According to r2SCAN+rVV10, 4Hb-tantalum disulfide has a calculated band gap of 0.0 eV.

According to hybrid DFT (HSE06), AlAsO3 (aluminum arsenite) (#148) has a calculated band gap of 5.1 eV.

At the hybrid DFT (HSE06) level, Zn3SeS2 (#43) shows a calculated band gap of 3.0 eV.

At the DFT (r2SCAN) level, Ba3DyRuIrO9 (#186) (remark: 4f levels left out) shows a calculated band gap of 0.3 eV.

At the hybrid DFT (HSE06) level, defect chalcopyrite CdAl2Te4 (I-4) shows a calculated band gap of 2.6 eV.

At the hybrid DFT (HSE06) level, Cu3PSe3S (#8) shows a calculated band gap of 1.5 eV.

According to hybrid DFT (HSE06), K2SnS3 (potassium trithiostannate) (#2) has a calculated band gap of 3.4 eV.

Experiment gives NbON (P21/c) a band gap of 2.1 eV (film). At the an optimally tuned hybrid with spin-orbit coupling level, β-niobium oxynitride shows a calculated band gap of 2.4 eV.

According to hybrid DFT (HSE06), CuZn2GaTe4 (#121) has a calculated band gap of 1.7 eV.

According to DFT-PBEsol, Ta6Nb5Rh (#71) has a calculated band gap of 0.0 eV.

At the hybrid DFT (HSE06) level, Sr4PdO6 (#167) shows a calculated band gap of 3.3 eV.

According to DD-r2SCANH with spin-orbit coupling, HfZr2Se6 (P-3m1) has a calculated band gap of 0.9 eV.